Calculated properties

1. rhombohedral Ti$_2$MnMgO$_6$ (space group R3): r2SCAN meta-GGA largest spin moment on one atom 4.470 μB
2. orthorhombic MnAgLuO$_4$ (space group Pbcm): r2SCAN meta-GGA largest spin moment on one atom 3.020 μB
3. cubic ZnEuAs (space group P2$_1$3): PBE+U largest spin moment on one atom 6.790 μB
4. trigonal MnCuCaF$_6$ (space group P$\bar{3}$1c): PBE+U largest spin moment on one atom 4.640 μB
5. cubic LaFeO3 (space group Pm-3m), at 6 GPa: revPBE (remark: doubtful) largest spin moment on one atom 2.458 μB; vs lab value: LaFeO3 (orthorhombic perovskite, Pnma) at ambient pressure: ordered moment 4.6 μB (for Fe)
6. hexagonal Fe$_2$Se$_3$O$_9$ (space group P6$_3$/m), +3% uniaxial strain along [0001]: HSEsol (remark: not the ground state) largest spin moment on one atom 4.220 μB
7. orthorhombic Sb$_2$V$_2$O$_7$ (space group Imma): PBE+U largest spin moment on one atom 2.740 μB
8. Fe2Co4InAl (space group R-3m), +3.6% biaxial strain in the (0001) plane, other dimensions held: DFT-LDA largest spin moment on one atom 2.921 μB
9. β-TiCl3 (space group P63/mcm), on the lattice of ZrCl3: GGA-PBE largest spin moment on one atom 0.215 μB
10. Hf2TiVO8 (space group Cmm2): SCAN largest spin moment on one atom 0.967 μB
11. cubic Mn$_2$Y$_2$S$_7$ (space group Fd$\bar{3}$m), spins ferromagnetic: PBE+U largest spin moment on one atom 3.745 μB
12. tetragonal MnMgF$_4$ (space group P4/mmm): r2SCAN+rVV10 largest spin moment on one atom 4.387 μB
13. FeI3O9 (space group P63), +2.4% uniaxial strain along [0001], other dimensions held: optB88-vdW (remark: not the ground state; doubtful) largest spin moment on one atom 3.924 μB; vs lab value: unstrained FeI3O9 (P63): ordered moment 4.08 μB (for Fe, 1.6 K, neutron powder diffraction)
14. tetragonal Ni$_2$CaF$_8$ (space group I422): PBE+U largest spin moment on one atom 1.130 μB
15. rutile MnF$_2$: PBE+U (remark: not the ground state) largest spin moment on one atom 4.509 μB; vs lab value: ordered moment 5 μB (rutile, for Mn)
16. triclinic NiRb$_4$Si$_2$O$_7$ (space group P$\bar{1}$): PBE+U largest spin moment on one atom 1.740 μB
17. FeCoHfSi2 (space group Pbcm): GGA-PBE largest spin moment on one atom 0.000 μB
18. rhombohedral Mn$_3$AgCs$_2$F$_{12}$ (space group R$\bar{3}$m): r2SCAN meta-GGA largest spin moment on one atom 3.790 μB
19. hexagonal VCd$_4$RbO$_7$ (space group P6$_3$mc): r2SCAN meta-GGA largest spin moment on one atom 0.000 μB
20. rhombohedral NiO (space group R$\bar{3}$m), +5.4% shear strain between [11-20] and [1-100]: SCAN largest spin moment on one atom 1.591 μB; vs lab value: unstrained NiO (NaCl type, rhombohedrally distorted, R-3m): ordered moment 1.8 μB (for Ni)
21. Na2Fe2F7 (space group Imm2): PBE+U largest spin moment on one atom 4.420 μB
22. tetragonal Ba$_2$AsVO$_6$ (space group P4/mmm): r2SCAN meta-GGA largest spin moment on one atom 0.475 μB
23. orthorhombic CoPdRbF$_5$ (space group Imma): r2SCAN meta-GGA largest spin moment on one atom 2.620 μB
24. tetragonal CsCuN<sub>2</sub>V (space group No. 115), lattice fixed to that of RbCuVN<sub>2</sub>: GGA-PBEsol (remark: doubtful) largest spin moment on one atom 0.333 μB
25. hexagonal CeLaBr$_6$ (space group P$\bar{6}$), +2% uniaxial strain along [11-20]: GGA-PBE largest spin moment on one atom 0.957 μB, energy relative to the unstrained cell 0.588 meV/atom, uniaxial stress, positive in tension 0.341 GPa
26. paraelectric hexagonal MnYO$_3$: LDA+U largest spin moment on one atom 3.874 μB; vs lab value: MnYO3 (P63cm): ordered moment 3.3 μB (for Mn, 10 K, neutron powder diffraction)
27. tetragonal NiV$_2$B (space group I$\bar{4}$): GGA-PBE largest spin moment on one atom 0.010 μB
28. rhombohedral Fe$_7$Nb$_4$Ti$_2$ (space group R$\bar{3}$m): GGA-PBE largest spin moment on one atom 1.550 μB
29. rhombohedral Co$_3$TaLi$_4$O$_8$ (space group R$\bar{3}$m): r2SCAN+rVV10 largest spin moment on one atom 2.794 μB
30. Ni3As4O6F6 (space group I-43m): PBE+U largest spin moment on one atom 1.830 μB
31. SnCoGe (space group Pbca): GGA-PBE largest spin moment on one atom 0.000 μB
32. LiCuFeO2 (space group Pnma): PBE+U largest spin moment on one atom 3.680 μB